First-principles data

| compound | space group | system | experiment | functional | remark | workfunction [eV] |
|---|---|---|---|---|---|---|
| Sc-Au-Al compound Sc3AuAl2 | - | (110) slab, t ≈ 10 Å, outermost Al atoms replaced with In | - | HISS+SOC | - | 4.30 |
| scandium nickel phosphide ScNiP | Pnma, orthorhombic | (001) face, slab thickness = 10.5 Å | - | TASK | - | 2.06 |
| Mo-Ni-Zn compound MoNi2Zn | P4/mmm, tetragonal | (110) face, slab thickness = 11.1 Å | - | GGA-PBEsol | - | 4.55 |
| (110)-oriented half-Heusler ErAuSn surface | - | slab thickness = 4.7 Å | - | GGA-PBEsol | - | 3.51 |
| Co-Ni-Al compound Co3Ni2Al5 | P4/mmm, tetragonal | (110) face, slab thickness = 8.0 Å | - | r²SCAN | - | 4.88 |
| Zr-Co-Ni-Zn compound ZrCoNiZn | F-43m, cubic | (110) face, slab thickness = 8.5 Å | - | LDA | - | 4.24 |
| Au-Ag compound Au5Ag4 | I4/mmm, tetragonal | (100) face, slab thickness = 13.0 Å | - | GGA-PBEsol | - | 4.79 |
| LuHCl | - | point defect O(H) in a sheet, substitution level 1/8 | - | r²SCAN | doubtful | 3.67 |
| Cu-Sn compound Cu5Sn | Cmmm, orthorhombic | (100) face, slab thickness = 5.7 Å | - | r2SCAN+SOC | - | 4.63 |
| V-Cr-Mn compound V4CrMn3 | P4/mmm, tetragonal | (110) face, slab thickness = 8.0 Å | - | r²SCAN | - | 4.83 |
| Sc4AuSe3 | P2/c | (010) surface, 7.7 Å film | - | r²SCAN | - | 3.46 |
| Y-Pt-Al compound Y2PtAl | P4/mmm, tetragonal | (110) face, slab thickness = 5.0 Å | - | r²SCAN | - | 3.46 |
| Pt-Ag compound Pt7Ag2 | P-31m, trigonal | (0001) face, slab thickness = 6.9 Å | - | r2SCAN+SOC | - | 5.69 |
| PdSe2 | Pa-3 | (010) surface, 12.0 Å film | PdSe2 (puckered pentagonal layered, Pbca): work function 4.88 eV (film, 20 layers, Kelvin probe force microscopy) | optB88-vdW | - | 4.96 |
| (100)-oriented ordered W0.25Mo0.75C surface | Pmn21, orthorhombic | slab thickness = 7.2 Å | - | HISS | - | 4.39 |
| hafnium nickel telluride HfNi2Te3 | C2/m, monoclinic | (001) face, slab thickness = 14.2 Å | - | r2SCAN+rVV10 | - | 4.73 |
| (110)-oriented pyrite-type GeN2 surface | Pa-3, cubic | slab thickness = 5.0 Å | - | GGA-PBEsol | - | 5.06 |
| SrMg4Ga2 | Cmmm | (100) surface, 11.3 Å film | - | r2SCAN+SOC | - | 3.73 |
| LaRhGe | P63/mmc | (11-20) surface, 6.4 Å film | - | r2SCAN+SOC | - | 3.40 |
| VMo6 | R-3m | (10-11) surface, 11.2 Å film | - | GGA-PBEsol | - | 4.01 |
| calcium ruthenium nickel silicide CaRuNiSi2 | I-4m2, tetragonal | (100) face, slab thickness = 7.9 Å | - | BEEF-vdW | - | 4.33 |
| Ti5Nb2 | C2/c | (001) surface, 5.4 Å film | - | GGA-PBEsol | doubtful: the cells may differ in a second way, such as a distortion that only some of them made, so their differences needn't come from the stated change | 3.63 |
| calcium zirconium phosphide CaZrP | P4/nmm, tetragonal | (100) face, slab thickness = 10.2 Å | - | mBEEF | - | 3.59 |
| Ti-Mo compound TiMo | Pmmn, orthorhombic | (001) face, slab thickness = 8.9 Å | - | GGA-PBEsol | - | 4.57 |
| Ti5CrN6 | C2/m | (010) surface, 8.9 Å film | - | GGA-PBEsol | not the ground state | 3.35 |
| Ti2RuNi2Al5 | P4/mmm | (110) surface, 8.2 Å film | - | HSE | - | 4.45 |
| Ca-Cu-Bi compound CaCuBi | - | (110) slab, t ≈ 9 Å, outermost Ca atoms replaced with Ba | - | r²SCAN | - | 1.90 |
| MgLaIr2Ge2 | P-3m1 | (10-10) surface, 15.0 Å film | - | GGA-PBEsol | - | 4.60 |
| zirconium zinc carbide Zr2ZnC | - | (001) slab, ~9 Å thick, indexed on the ordered crystal's axes, outermost Zn replaced by Cd | - | GGA-PBEsol | - | 3.99 |
| Co-Pd-Ni compound Co2PdNi | P-6m2, hexagonal | (11-20) face, slab thickness = 5.1 Å | - | vdW-DF2 | - | 4.55 |
| Mg-Y-In compound MgY4In3 | I4/mmm, tetragonal | (100) face, slab thickness = 10.5 Å | - | r²SCAN | - | 3.69 |
| Zr3CoGe2 | Pnma | (001) surface, 10.4 Å film | - | r²SCAN | - | 4.06 |